DFT results

With optB86b-vdW, we obtain for pyrite-type RuO₂ a ΔE_f of -1.2 eV per atom. When RuO2 (P42/mnm) is measured, the formation enthalpy is -305.1 kJ/mol (298 K, Kubaschewski thermochemical tables).

With r²SCAN, we obtain for perovskite KMgF3 (Pm-3m) (remark: the highest of several) a longitudinal-optical (LO) phonon frequency at the Brillouin zone center of 567 1/cm.

With r²SCAN, we obtain for K3Ta2AsS11 (Cc) a lattice constant a of 14.444 Å, a b lattice parameter of 12.679 Å, a length of lattice vector c of 9.607 Å and an interaxial angle β of 99.81 deg.

Calculations on MnNi (P4/mmm) with HSE yield a net spin moment of 2.5 Bohr magnetons per atom.

Calculations on PrFe₄P₁₂ (Im3̄) with rev-vdW-DF2 yield a lattice constant a of 7.806 Å. Experiment gives it a = 7.812 Å (single crystal, 300 K, synchrotron X-ray azimuthal scan).

With LDA, we obtain for Ag₂GeS₃ (Cmc2₁) a computed lowest direct bandgap of 0.53 eV. Measurements on it find a smallest direct gap of 2.13 eV (powder, UV-vis diffuse reflectance).

Calculations on stibiocolumbite (NbSbO₄) with LDA yield a static dielectric constant ε_0 of 62.

Calculations on BaHgS₂ (Pmc2₁) with GGA-PBEsol yield a cell volume per atom of 27 A^3/atom. Experimentally, it has a volume of 27.86 Å³/atom (296 K, diffraction).

Calculations on chalcopyrite AgGaS2 (I-42d) with optB86b-vdW yield a bulk modulus B of 66 GPa. In the lab, it shows a bulk modulus of 67 GPa (chalcopyrite).

Calculations on Mo₅Ge₃ (P6₃/mcm) with r²SCAN0 (remark: in its own antiferromagnetic order) yield a net spin moment of 0.0 Bohr magnetons per atom.

Calculations on rock-salt TmTe (4f electrons in the valence) with GGA-PBE yield a cell volume per atom of 31 A^3/atom. Measurements on it find a volume of 27.67 Å³/atom (diffraction).

Calculations on sulvanite Cu₃VS₄ (P4̄3m) with BEEF-vdW yield a ΔE_f of -0.6 eV per atom.

Calculations on Heusler Mn2VAl (Fm-3m) with r²SCAN yield a cohesion energy of 4.03 eV per atom.

Calculations on Ce₃Al (P6₃/mmc) with optB86b-vdW yield a spin contribution to the Ce magnetic moment of 0.48 μB.

With HSEsol, we obtain for pyrite-type RhSe₂ a ΔE_f of -0.6 eV per atom.

Calculations on CdCl2-type NiI₂ with HSE06+D3 yield an electronic contribution to the dielectric constant of 5.90.

Calculations on face-centered cubic Al with OFR2 yield a C33 of 137 GPa, a C44 of 44.6 GPa and a C66 of 44.6 GPa. In the lab, it shows a C44 of 28.4 GPa (cubic, single crystal).

With PBE0, we obtain for L21 Mn₂VGa a lattice constant a of 6.217 Å. Measurements on Mn2VGa (Fm-3m) find a = 5.905 Å (L21, 298 K).

With PBE+D3, we obtain for spinel CoCr₂O₄ (remark: D3 may have made this false) a net spin moment of 0.0 Bohr magnetons per atom. In the lab, CoCr2O4 (Fd-3m) shows a saturation moment per atom of 0.0257 μB (spinel, 4 K).

With vdW-DF-cx, we obtain for CsMnBr₃ (P6₃/mmc) a bulk modulus B of 16 GPa.

Calculations on Heusler Rh₂MnGe with LAK yield a cell volume per atom of 14 A^3/atom.

Calculations on Hf₃Ge₂ (P4/mbm) with r²SCAN yield a cell volume per atom of 19 A^3/atom.

With vdW-DF2, we obtain for δ′-LiAl₃ (Pm3̄m) a C33 of 116 GPa, a C44 of 28.3 GPa and a C66 of 28.3 GPa.

Calculations on rhombohedral B₄C (R3̄m) with r²SCAN0 yield a ΔE_f of 0.0 eV per atom. Experiment gives B4C (R-3m) a formation enthalpy of -17.1 kcal/mol, or -0.148 eV/atom (298 K).